formula  symmetry  system  method  result  experiment
BaAgAu<sub>2</sub>Zn  I-4m2, tetragonal  -  r2SCAN+SOC  V/N 23.5 Å^3/atom  -
ScAg<sub>4</sub>  I4/m, tetragonal  -  HSE  V/N 18.1 Å^3/atom  volume 17.58 Å³/atom (diffraction)
rock-salt InP  Fm-3m, cubic  +1% biaxial (110) strain at constant perpendicular cell length  HSE  density of electronic states g(E) within roughly 0.2 eV on either side of the Fermi level 0.454 states/eV per atom; Fermi velocity averaged over the Fermi surface 7.614 10⁵ m/s; strain energy E<sub>s</sub> 2.372 meV per atom; mean in-plane normal stress in the tension-positive convention 1.866 GPa  -
Sn8GeSi  I-4  -  r²SCAN  lowest Γ-point phonon frequency excluding acoustic modes (imaginary reported as negative) 57.07 cm⁻¹  -